DFT results

crystal; symmetry; case; measured; theory; atomic volume [Å3/atom]
NbAs; I4₁md, No. 109; +2.4% biaxial strain parallel to (100); unstrained NbAs (I41md): volume = 17.39 Å³/atom (diffraction); PET-MAD-S 1.6 (machine-learned potential); 18.0